## SrCaTi2F10 [#5]
HSE06 results
calculated band-gap energy: 3.26 eV

## brookite TiO2 [Pbca], +6.75% shear strain between [100] and [001]
r2SCAN+D3(BJ)-ATM results
calculated band-gap energy: 2.75 eV
expt.: unstrained TiO2 (brookite, Pbca): band gap 3.2 eV (approximate)

## ScNaO2 [R-3m]
HSE06 results
calculated band-gap energy: 3.30 eV

## NbNi2Sn [#225]
r2SCAN results
calculated band-gap energy: 0.00 eV
expt.: band gap 0 eV (a metal, no gap)

## LuH2O2Cl [#11]
ωB97X results
calculated band-gap energy: 11.52 eV

## CsCdTlCl6 [P312], -1.5% biaxial strain in the (0001) plane
r2SCAN results
calculated band-gap energy: 2.92 eV

## TiZr2Si2 [#127], at the lattice parameters of TiTa2Si2
r2SCAN-L results
calculated band-gap energy: 0.00 eV

## Ga2Al2N3As [#156], under an applied pressure of 20 GPa
PBEsol results
calculated band-gap energy: 0.00 eV

## Ag2MgHgF6 [#148]
DD-PBE0 results
calculated band-gap energy: 4.74 eV

## MoCo2 [#71], (001)-plane biaxial strain: +3%, cell clamped out of plane
PBEsol results
calculated band-gap energy: 0.00 eV

## Al2In2PAsSb2 [#42]
PBEsol results
calculated band-gap energy: 0.25 eV

## In4P3As [#215], at the lattice parameters of In4P3Sb
HSE06 results
calculated band-gap energy: 0.81 eV

## tetragonal SrWO4
DD-r2SCANH+SOC results
calculated band-gap energy: 7.55 eV

## CsCl-type RuGa
HLE17 results
calculated band-gap energy: 0.00 eV

## MgCd2SSe2 [#71]
PBEsol results
calculated band-gap energy: 0.15 eV

## BaZn3Al4 [P4/mmm], on the lattice of CaZn3Al4
r2SCAN+SOC results
calculated band-gap energy: 0.00 eV

## CaHg2 [#74]
HSE06 results
remark: doubtful
calculated band-gap energy: 0.00 eV

## D022 VNi3
optB88-vdW results
calculated band-gap energy: 0.00 eV

## MgZnCd5Te7 [#8], under an applied pressure of 1 GPa
HSE12 results
calculated band-gap energy: 2.16 eV

## K2SrOsO6 [#225]
WC results
calculated band-gap energy: 0.90 eV

## SrLaZn2Ga2 [#164]
HSE06 results
calculated band-gap energy: 0.00 eV

## FePd [#141], (001)-plane biaxial strain: +1%, cell clamped out of plane
HSE06 results
calculated band-gap energy: 0.00 eV

## Sc4AlN5 [#71]
HSE06 results
calculated band-gap energy: 1.24 eV

## Pb2ZnSnSe4 [P2/m]
HSE06 results
calculated band-gap energy: 0.00 eV

## Rh5Co [#123]
PBEsol+DMFT results
calculated band-gap energy: 0.00 eV

## Rh2O3(II)-type In2O3, (010)-plane biaxial strain: -1.5%
PBE0-1/3 results
calculated band-gap energy: 4.19 eV
expt.: unstrained In2O3 (cubic bixbyite, Ia-3): band gap 2.9 eV

## TlHI2 [#140]
HISS results
calculated band-gap energy: 2.79 eV

## MgYScAl [#216]
HISS results
calculated band-gap energy: 0.00 eV

## Sc2YAlN4 [#99], at the lattice parameters of Sc2InAlN4
r2SCAN results
calculated band-gap energy: 0.22 eV

## NaIrSe2 [#166]
WC results
calculated band-gap energy: 0.63 eV

## BaMgSe2 [#160]
HSE06 results
calculated band-gap energy: 2.74 eV

## Tl2HgSiSe4 [#121], under an applied pressure of 2 GPa
HISS+SOC results
calculated band-gap energy: 1.18 eV